Calculated properties

PNO2F6 (C2/m) (-2% biaxial strain in the (001) plane) was studied in r2SCAN, where its calculated smallest direct gap equals 4.035 eV.
Experimentally, Y2Si2O7 (C2/m) has a volume of 12.92 Å³/atom (280 K, diffraction). thortveitite-type Y2Si2O7 was studied in r2SCAN, where its V/N equals 13.0 Å³ per atom.
Experiment gives CaH2 (Pnma) a density of 1.9 g/cm³ (298 K). Within r2SCAN, cubic CaH2 (Fm-3m, No. 225) (started as Pa-3) is found to have a volumetric mass density of 1.755 g cm⁻³, an average nearest-neighbor distance ⟨dNN⟩ of 2.347 Å, a lattice parameter along the a axis of 5.421 Å and a min. NN distance for Ca of 2.347 Å.
hexagonal AlTi4C2Te (P-6m2, No. 187) was studied in PBEsol, where its formation energy equals -0.75 eV atom⁻¹.
rhombohedral FeRb2Se2O6 (R-3m, No. 166) was studied in MACE-MPA-0 (machine-learned potential), where its C44 equals 13.25 GPa, its VRH Poisson's ratio equals 0.345, its isotropic aggregate VP equals 4.071 km s⁻¹, its polycrystalline transverse sound velocity equals 1.980 km s⁻¹ and its θD^el equals 256.8 K.
Within SevenNet-0 (machine-learned potential), hexagonal PdNaCsSi2 (P-6m2, No. 187) is found to have a V/N of 37.9 Å³ per atom.
CoV3P4 (Pm) was studied in PET-OMat-S (machine-learned potential), where its lowest ω_opt(Γ) (< 0 if imaginary) equals 155.3 cm⁻¹.
Cs2InH5 (P4/mmm) (+2% uniaxial strain along [110]) was studied in DSH, where its calculated smallest direct gap equals 4.159 eV.
cubic TiSnPb2O6 (Fm-3m, No. 225) was studied in r²SCAN+rVV10, where its formation energy equals -2.19 eV atom⁻¹.
WFe2Ni5 (I4/mmm) was studied in PET-OMat-S (machine-learned potential), where its V/N equals 11.6 Å³ per atom.
monoclinic C2H6N4Se2 (P21/c, No. 14) (+0.5% biaxial strain in the (001) plane) was studied in HSE06+D3(BJ), where its calculated bandgap energy equals 2.13 eV.
Experimentally, CuMoO4 (P-1) has a formation enthalpy of -225 kcal/mol (298 K). Within LDA, CuMoO4 (C2/c) (remark: doubtful: it includes the strain energy of another functional's geometry) is found to have a formation energy of -1.78 eV atom⁻¹.
When PtMo3 (A15, Pm-3n) at ambient pressure is measured, the band gap is 0 eV (a metal, no gap). Within HSE06, Cr3Si-type PtMo3 (at 20 GPa) is found to have a calculated bandgap energy of 0.00 eV.
tetragonal PtCdBa (P4/nmm, No. 129) (+1.2% biaxial strain in the (001) plane) was studied in OFR2, where its D(E) averaged from about 0.2 eV below to about 0.2 eV above EF equals 0.283 states/eV per atom.
Within HSEsol, trigonal Pt2TiS3Se3 (P3m1, No. 156) (-0.8% biaxial strain in the (0001) plane) is found to have a calculated bandgap energy of 0.60 eV.
Within GFN1-xTB (tight binding), Pb7SnSe8 (Fm-3m) (+0.5% biaxial strain in the (001) plane) is found to have a V/N of 25.7 Å³ per atom.